When a KLaHf₂O₆(100) slab in I-42m, #121 (slab thickness = 5.7 Å) is calculated with DFT-PBEsol, the electron affinity is 1.56 eV.

We ran DFT-r2SCAN on Sr₂GaTaO₆ in I4/m, #87 and found that its lattice constant a is 5.561 Å and its lattice constant c is 7.927 Å. In the lab, Sr2GaTaO6 (I4/m) shows a = 5.575, c = 7.895 Å (298 K, diffraction).

We ran DFT-PBEsol on a neutral vacant In site (Va_In) (6-fold site) in ordered InGa₀.₅Al₀.₅O₃ in P1, #1 (30-atom simulation cell) and found that its mean outward shift of the defect site's first shell of neighbours is 0.155 Å and its largest shift of a host atom is 0.384 Å.

We ran PET-MAD-S 1.6 (machine-learned potential) on a rock-salt PbTe(001) slab in Fm-3m, #225 (slab thickness = 16.4 Å) and found that its surface energy is 0.24 J/m2.

We ran DFT-PBEsol on RuRhAl₂ in P4/mmm, #123 and found that its lattice constant a is 4.196 Å and its lattice constant c is 2.981 Å.

We ran DFT-PBEsol on a Fe(001) slab in Fm-3m, #225 (slab thickness = 6.8 Å) and found that its work function is 4.92 eV. Measurements on Fe (Im-3m) find a work function of 4.67 eV ((001) face).

When the (100) surface of Ni3Sn in Pmmn (6.3 Å film) is calculated with DFT-r2SCAN (remark: doubtful), the density of states within about 0.2 eV of the Fermi level is 1.113 states/eV per atom.

When a Ge atom occupying an In lattice site (Ge_In) in InSb in P3m1, #156 (1 of 18 replaced) is calculated with PBE0, the net spin moment of the cell is 1 μB and the largest spin moment on one atom is 0.036 μB.

When As substituting for Se (next to 3 Cd and 1 Mg) in MgCd2ZnSe4 in R3m (25% As) is calculated with DFT-HSE06, the calculated gap between filled and empty levels is 0.000 eV.

We ran DFT-PBEsol on a W atom occupying a Ta lattice site (W_Ta) in Ba₂LaTaO₆ in R-3, #148 (1 of 4 replaced) (remark: doubtful) and found that its net spin moment of the cell is 0.500 μB and its largest spin moment on one atom is 0.143 μB.

We ran DFT-PBEsol on the (10-10) surface of MoP in P63/mmc (11.1 Å film) and found that its calculated band gap is 0.00 eV. In experiments on bulk MoP (P-6m2), the band gap is 0 eV (a metal, no gap).

We ran PBE+D3(BJ) on a two-dimensional crystal of HfSTe in P3m1, #156 (3 layers thick) (remark: doubtful) and found that its work function is 4.80 eV.